{"formula": "Sn2Pb3Se2Te3", "sg": "R3m", "case": "-1.6% uniaxial strain along [1-100]", "xc": "GGA-PBEsol", "strain energy [meV/atom]": 1.313, "axial stress under uniaxial loading (tensile positive) [GPa]": -0.853}
{"formula": "rhombohedral AgBa2N", "sg": "R3m, no. 160", "xc": "PET-OMat-S (machine-learned potential)", "heat of formation [eV atom⁻¹]": -0.33}
{"formula": "tetragonal VAg2CuTe4", "sg": "P-42m, no. 111", "xc": "r2SCAN meta-GGA", "hole conductivity effective mass (directional harmonic mean) [m0]": 0.585, "Voigt–Reuss–Hill shear modulus [GPa]": 11.30, "aggregate Young's modulus Y (VRH) [GPa]": 29.25, "Γ-point frequency of the computational cell's topmost phonon branch [cm-1]": 276.4, "Voigt-Reuss-Hill Poisson ratio ν_VRH": 0.294, "polycrystalline longitudinal sound velocity [km/s]": 2.589}
{"formula": "OsOI2", "sg": "Immm", "xc": "HSE06+D3(BJ)", "volume [Å^3/atom]": 23.2}
{"formula": "FeCo5Te6", "sg": "R-3", "xc": "PET-OMat-S (machine-learned potential)", "heat of formation [eV atom⁻¹]": -0.04}
{"formula": "orthorhombic FeVNb", "sg": "Imma, no. 74", "case": "under biaxial strain of +1.2% in the (010) plane", "xc": "r2SCAN meta-GGA", "cell parameter a [Å]": 4.956, "b-axis lattice constant [Å]": 5.015, "c-axis lattice parameter [Å]": 6.732, "ρ [g cm⁻³]": 7.927, "average nearest-neighbor distance ⟨d_NN⟩ [Å]": 2.558, "shortest Nb–neighbor distance in the first coordination shell [Å]": 2.800}
{"formula": "cubic PtIrSi", "sg": "F-43m, no. 216", "xc": "DFT-LDA", "remark": "without LO-TO splitting", "highest optical phonon frequency at Γ [cm-1]": 375}
{"formula": "cubic ZnIrScY", "sg": "F-43m, no. 216", "xc": "MACE-MPA-0 (machine-learned potential)", "Voigt–Reuss–Hill shear modulus [GPa]": 23.17, "aggregate Young's modulus Y (VRH) [GPa]": 64.48, "second-order elastic constant C11 [GPa]": 136.8, "second-order elastic constant C12 [GPa]": 80.23, "second-order elastic constant C44 [GPa]": 20.27, "Voigt-Reuss-Hill Poisson ratio ν_VRH": 0.392}
{"formula": "orthorhombic InNa3P2", "sg": "Ibam, no. 72", "case": "under biaxial strain of -3% in the (001) plane", "xc": "r2SCAN meta-GGA", "volume [Å^3/atom]": 23.9, "experiment": "unstrained InNa3P2 (P21/c): volume = 22.15 Å³/atom (diffraction)"}
{"formula": "trigonal Pb3SeTe2", "sg": "P-3m1, no. 164", "xc": "GGA-PBEsol", "lowest zone-centre optic mode frequency (negative when imaginary) [cm-1]": 44.55}
{"formula": "tetragonal MgRbP", "sg": "P4/nmm, no. 129", "xc": "PET-MAD-S 1.6 (machine-learned potential)", "Voigt–Reuss–Hill shear modulus [GPa]": 21.26, "aggregate Young's modulus Y (VRH) [GPa]": 51.24, "second-order elastic constant C11 [GPa]": 75.80, "second-order elastic constant C12 [GPa]": 6.64, "second-order elastic constant C13 [GPa]": 16.30, "second-order elastic constant C33 [GPa]": 38.56}
{"formula": "tetragonal PtFe", "sg": "P4/mmm, no. 123", "case": "in the TaPt lattice", "xc": "r2SCAN meta-GGA", "remark": "without LO-TO splitting", "highest optical phonon frequency at Γ [cm-1]": 141}
{"formula": "Sc2AlN3", "sg": "P-3m1", "case": "+2.4% biaxial strain in the (0001) plane, other dimensions held", "xc": "HSE06 hybrid DFT", "theoretical electronic band gap [eV]": 1.44}
{"formula": "Zn2InPN4", "sg": "I-4", "xc": "PET-OMAD-S (machine-learned potential)", "lowest zone-centre optic mode frequency (negative when imaginary) [cm-1]": 137.8}
{"formula": "tetragonal CdSiN2", "sg": "I-42d, no. 122", "case": "under biaxial strain of +2.4% in the (001) plane", "xc": "GGA-PBEsol", "remark": "without LO-TO splitting", "highest optical phonon frequency at Γ [cm-1]": 884}
{"formula": "orthorhombic ordered Ga2S2Te0.5Se0.5", "sg": "Imm2, no. 44", "xc": "PET-OMAD-S (machine-learned potential)", "heat of formation [eV atom⁻¹]": -0.60}